Q: What does HSE06 give for tetragonal Li2TlSbO4 (I-42m, #121)?
A: The mean electron effective mass is 0.91 m_e.

Q: What does HSE06 give for monoclinic CdZn2SSe2 (Cm, #8) ([100] axis strained uniaxially by +1%)?
A: The calculated smallest direct gap is 2.086 eV.

Task: estimate the r²SCAN-L result for monoclinic Sr2Nb2O7 (strontium pyroniobate) (C2/m, #12).
Answer: volume 18 Å³/atom
In the lab, Sr2Nb2O7 (Cmc21) shows a volume of 13.58 Å³/atom (diffraction).

Task: estimate the GGA-PBEsol result for cubic Ba3GeS5 (P-43m, #215).
Answer: mean electronic relative permittivity 4.999, long-wavelength refractive index (mean over directions) 2.236 and birefringence (extraordinary less ordinary index) 0.000

Q: What does PBEsol+SOC give for hexagonal SnVTe4 (P-6m2, #187)?
A: The density of states within about 0.2 eV of the Fermi level is 0.526 states/eV per atom, the largest spin moment on one atom is 1.011 μB and the largest orbital moment on one atom, in size is 0.001 μB.

Q: What does r²SCAN give for cubic InNbCu4 (F-43m, #216)?
A: The formation energy is 0.1 eV/atom.

Task: estimate the MGGAC result for monoclinic AlGa3Se4Te2 (Cm, #8).
Answer: calculated smallest direct gap 1.982 eV

Task: estimate the r²SCAN+SOC result for GeSi3C6 (Cm) (at 5 GPa).
Answer: volume 10 Å³/atom